We ran LDA (VWN) on InCo₃N [Pm3̄m, #221] and found that its N(E) within ~0.2 eV of E_F is 0.781 states/eV per atom, its electron spin polarization in an energy window around E_F is -28.43 % and its largest atomic spin magnetic moment is 0.799 μB.
When CoYSi [P4/nmm, #129] is calculated with PET-OMat-S (machine-learned potential), the G_Hill is 55.86 GPa, the E_VRH is 138.8 GPa, the elastic tensor component C11 is 182.7 GPa, the elastic tensor component C12 is 49.64 GPa, the elastic tensor component C13 is 67.21 GPa and the elastic tensor component C33 is 100.1 GPa.
When Ru₃As₂P₁₀ [P1, #1] is calculated with DFT-PBEsol, the S-wave velocity of the polycrystalline material is 4.386 km s⁻¹ and the Debye temperature derived from elastic moduli is 575.5 K.
When SnCoCd₂ [P6₃/mmc, #194] is calculated with DFT (LDA) (remark: doubtful: it includes the strain energy of another functional's geometry), the ΔE_f is 0.11 eV atom⁻¹.
We ran DFT-PBEsol on MoVTi₂N₂ [Imm2, #44] and found that its calculated electronic band gap is 0.00 eV.
When Hf3Pt2SSe9 [P3m1] (+1% uniaxial strain along [1-100]) is calculated with rVV10, the cell volume per atom is 24.4 A^3/atom.
We ran DFT-HSE06 on ordered LaSn₀.₅Ge₀.₅ [Pm, #6] and found that its N(E) within ~0.4 eV of E_F is 0.582 states/eV per atom, its maximum zone-centre phonon frequency ω_max of the modelled cell is 164.2 cm-1 and its enthalpy of mixing ΔH_mix from the Cmcm end members LaSn and LaGe is 20.46 meV/atom.
We ran HISS on Ga₃In₂BP₆ [Pmm2, #25] (cell parameters taken from In₂Ga₃BAs₆) and found that its calculated direct gap E_g,dir is 1.466 eV.
When NiRh₂ScB [P4/mmm, #123] is calculated with DFT-r2SCAN, the ΔE_f is -0.75 eV atom⁻¹.
We ran DFT-PBEsol on NbHf₂Si [P4/mmm, #123] (cell parameters taken from Hf₂NbGa) and found that its basal-plane ρλ is 10.00 10⁻¹⁶ Ω m².
When CaTiPt2Sn [I-4m2] is calculated with DFT-HSE06, the incompressibility is 118 GPa.
We ran r²SCAN+D3(BJ) on Sb₃ScSe₂S₂Te₂ [Cm, #8] and found that its mass per unit volume is 5.411 g/cm³, its average distance from each atom to its closest neighbor is 2.730 Å, its cell parameter a is 19.55 Å, its lattice constant b is 3.988 Å, its c lattice constant is 7.030 Å and its interaxial angle β in the conventional cell is 96.36 deg.
When tetracobalt nitride [Pm3̄m, #221] ((111)-plane biaxial strain: -1.5%) is calculated with AM05, the net magnetic moment μ is 1.22 μB per atom.
When ordered Hf₀.₂₅Zr₀.₇₅P [Pm3̄m, #221] is calculated with DFT-PBEsol, the calculated electronic band gap is 0.00 eV.
When cubic antiperovskite Ca₃GeO [Pm3̄m, #221] (under 4 GPa) is calculated with DFT-HSE06, the calculated electronic band gap is 0.44 eV. Experimentally, Ca3GeO (Imma) at ambient pressure has a band gap of 0.8 eV (powder, diffuse reflectance).
We ran HSEsol on half-Heusler BiPdLu and found that its frequency of the lowest Γ-point optical mode (negative values denote imaginary frequencies) is 121.0 cm-1.